Computed values

Crystal, Symmetry, Case, Theory, Remark, Result, measured
MgAg2Zn6, C2/m, -, r²SCAN+SOC, -, theoretical energy gap 0.00 eV, -
CoNi7B4, #38, +2% [001] uniaxial strain, DFT (PBEsol), -, largest Ni–ligand distance in the first coordination shell 2.687 Å; mean strain normal to the load axis -0.588 %, -
GdLiS2, #166, in the GdInS2 lattice, HSE06 hybrid DFT, -, magnetic moment per atom 1.75 μB per atom, -
Sn3HfO8, #21, -, r2SCAN meta-GGA, -, Debye temperature ΘD from the average sound velocity 391.7 K, -
NiAs-type PtSn, P63/mmc, -, r2SCAN meta-GGA, -, N(E) within ~0.2 eV of EF 0.347 states/eV per atom; Fermi velocity averaged over the Fermi surface 10.30 10⁵ m/s; Hill-averaged shear modulus GH 48.54 GPa; Young's modulus (Voigt–Reuss–Hill average) 131.1 GPa; elastic constant C11 188.1 GPa; elastic constant C12 134.5 GPa, -
FePt3, #139, -, EAM (force field), -, mean atomic volume 13.9 Å3/atom, FePt3 (Pm-3m): volume = 14.42 Å³/atom (diffraction)
K3TeO4F, #215, -, HSE06 hybrid DFT, doubtful, harmonic mean of the directional hole effective masses 5.142 m0, -
AlCl3, #14, under an applied pressure of 8 GPa, TM, -, effective mass of electrons 0.73 m0, -
PdNS2F6, Cmmm, -, r²SCAN+D3(BJ), doubtful, enthalpy of formation -0.93 eV/atom, -
Ti4MoGeSi2, #44, biaxially strained by +2.4% in the (001) plane, OFR2, -, N(E) within ~0.2 eV of EF 0.613 states/eV per atom, -
Li2CuTaSe2S2, Fmm2, -, PET-MAD-S 1.6 (machine-learned potential), without LO-TO splitting, highest-frequency Γ mode without LO–TO splitting 410 cm-1, -
GdLa3O, #123, -, r2SCAN meta-GGA, -, mean atomic volume 28.3 Å3/atom, -
fergusonite YNbO4, C2/c, +2.25% shear strain between [100] and [010], r2SCAN meta-GGA, -, theoretical energy gap 4.12 eV, "YNbO4 (C2/c): optical gap = 4.4 eV (at an unstated temperature, from Tauc plots of transmittance, on a single crystal)"
TlLuTe2, P63/mmc, -, CAM-B3LYP+SOC, -, elastic constant C33 58.15 GPa; elastic constant C44 16.16 GPa; Poisson's ratio (Hill) 0.261; vL (polycrystal) 2.757 km s⁻¹; isotropic aggregate VS 1.567 km s⁻¹; Debye temperature ΘD from the average sound velocity 158.4 K, -
VNi2Se6, #12, -, HSE06 hybrid DFT, -, magnetic moment per atom 0.17 μB per atom, -
Ni3Ga, #139, -0.75% [110] uniaxial strain, HISS, -, mean atomic volume 10.9 Å3/atom, -
Zr6CSn, #148, -, HSE06 hybrid DFT, without LO-TO splitting, highest-frequency Γ mode without LO–TO splitting 591 cm-1, -
CdI2-type HfSe2, -, +2.25% [11-20]/[1-100] shear strain, HSE06+D3, -, mean nearest-neighbour distance 2.650 Å; minimum first-shell coordination distance d_min of Hf 2.650 Å; largest Hf–ligand distance in the first coordination shell 2.670 Å, -
Rh4Co5Ni, #187, +3% [11-20] uniaxial strain, PET-OMat-S (machine-learned potential), -, mean atomic volume 12.5 Å3/atom, -
LaPtSbO6, #149, biaxially strained by -0.8% in the (10-10) plane, r2SCAN meta-GGA, -, E(ε) − E(0) 1.244 meV/atom; mean biaxial stress (tension positive) -1.568 GPa, -
Ni5Cu4Ge2Sb, #156, -, DFT (PBEsol), -, theoretical energy gap 0.00 eV, -
Hf5Al4, #193, -, DFT (PBEsol), -, bulk modulus K 116 GPa, -
La3Ni2S6, #139, biaxially strained by -2.4% in the (001) plane, r2SCAN meta-GGA, -, lattice parameter a 4.527 Å; unit-cell parameter c 22.80 Å; density ρ 5.164 g/cc; mean nearest-neighbour distance 2.529 Å; minimum first-shell coordination distance d_min of Ni 2.295 Å; largest Ni–ligand distance in the first coordination shell 2.295 Å, -
Ta4IrAu3Al4, #38, under an applied pressure of 10 GPa, DFT (PBEsol), -, N(E) within ~0.4 eV of EF 0.522 states/eV per atom, -